Simulation summary

Q: What does HSE06 give for (NO2)NO2Cl2F4 (Pm)?
A: The computed least direct gap is 4.52 eV.

As measured, PbF2 (Pnma) has a density of 8.44 g/cm³ (orthorhombic, 298 K). As measured, PbF2 (cubic, Fm-3m) has a band gap of 5.0 eV.
Task: estimate the HSE06 result for α-lead fluoride (Pnma).
Answer: computed least direct gap 5.87 eV, density 8.17 g/cm³ and energy above competing phases 17 meV/atom

When BiSbTeSe2 (alloy, R-3m) is measured, the band gap is 0.26 eV (5 K, onset of infrared transmittance).
Task: estimate the HSE06 result for BiSbTeSe2 (R3m).
Answer: computed least direct gap 0.99 eV

Task: estimate the HSE06 result for α-manganese sulfide.
Answer: computed least direct gap 3.46 eV

Q: What does HSE06 give for Ta$_{2}$BiYO$_{8}$ (P2)?
A: The computed least direct gap is 4.47 eV.

Q: What does HSE06+D3 give for GaCdAgTe$_{3}$ (Cm)?
A: The computed least direct gap is 0.84 eV, the density is 6.07 g/cm³ and the energy above competing phases is 24 meV/atom.

Task: estimate the HSE06 result for Al$_{2}$Hg$_{3}$S$_{2}$Br$_{4}$ (P$\bar{1}$).
Answer: computed least direct gap 3.00 eV

Experiment gives As2Te3 (monoclinic, C2/m) a band gap of 1.0 eV (0 K).
Q: What does HSE06 give for beta-As2Te3 (R-3m)?
A: The computed least direct gap is 0.60 eV.